ZrMo₂SiC₄ [P3m1], (112̄0) facet, film 6.8 angstroms in thickness
functional: DFT (PBEsol)
electron work function: 4.1 eV

Mg-La-Pd-Ag compound MgLaPdAg [R3m]
functional: r2SCAN meta-GGA
volume: 23 Å^3/atom

Hf-Fe-Rh compound Hf₆Fe₅Rh [C2/m], substitutional cobalt impurity at the iron site (Co_Fe) (site 2 of 3), 1 out of 10
functional: DFT (PBEsol)
DOS near EF (about ±0.4 eV): 0.649 states/eV per atom
electron spin polarization in an energy window around EF: 24.95 %
cell spin magnetic moment: 2.983 μB
maximum site-projected spin moment: 0.916 μB

Ge₇Si₄C [Cm], neutral antisite silicon on the germanium sublattice (Si_Ge) (site 4 of 7), 36-atom simulation cell
functional: DFT (PBEsol)
DOS near EF (about ±0.4 eV): 0.098 states/eV per atom

Pb₂CdSe₃ (lead cadmium selenide) [P3̄m1], neutral selenium monovacancy (V_Se) (next to 6 Pb), 24-atom simulation cell
functional: HSE06 hybrid DFT
mean outward relaxation of the nearest neighbours around the defect: -0.092 Å
maximum atomic displacement in the host lattice: 0.092 Å

Pt₃B₂ (platinum boride) [R3̄c], substitutional carbon impurity at the boron site (C_B), 1 out of 16
functional: HSE06 hybrid DFT
DOS near EF (about ±0.4 eV): 0.130 states/eV per atom

ScPdP [Pnma], (001) surface, 11.2 Å film
functional: vdW-DF-C09
electron work function: 3.0 eV

rock salt InAs, substitutional titanium impurity at the indium site (Ti_In), 1 out of 16
functional: DFT (PBEsol)
remark: doubtful
DOS near EF (about ±0.4 eV): 0.480 states/eV per atom

CaSn2Bi2 [Cmcm]
functional: DFT (PBEsol)
min. optical phonon freq. at Γ (imag. as negative): 20.23 cm-1

Cs₂PbBrI₃ [Immm], (001) facet, film 9.5 angstroms in thickness
functional: DFT (PBEsol)
calculated Eg^dir: 1.672 eV

Y₂Pt₄Al₃Ge (yttrium platinum aluminum germanide) [P4̄m2], neutral germanium self-interstitial (Geᵢ), 30-atom simulation cell
functional: r2SCAN meta-GGA
maximum atomic displacement in the host lattice: 0.545 Å

Ba₂Bi₂Se₅ (barium bismuth selenide) [P3̄m1], neutral antisite bismuth on the selenium sublattice (Bi_Se) (next to 6 Ba), 36-atom supercell, referenced to the pure elements
functional: PET-OMat-S+D3(BJ) (machine-learned potential)
defect formation energy: 3.6 eV

Zr₃S₂Se₃Te, neutral zirconium monovacancy (V_Zr) (next to 1 S, 4 Se and 1 Te) in a sheet, 27-atom supercell, referenced to the pure elements
functional: r2SCAN meta-GGA
defect formation energy: 5.7 eV

Ag5Cu4 [Fmm2], (010) surface, 5.9 Å film
functional: PET-OMat-S (machine-learned potential)
surface energy: 0.9 J m⁻²

CaScTaIr2 [I-4m2], (100) surface, 8.7 Å film
functional: optB88-vdW
DOS near EF (about ±0.2 eV): 0.850 states/eV per atom

Ag₂PdO₂ (silver palladium oxide) [Immm]
functional: r2SCAN meta-GGA
cell parameter a: 3.014 Å
lattice constant b: 4.557 Å
c: 9.933 Å
expt.: a = 3.008 Å (X-ray powder diffraction, on the paper's own axes)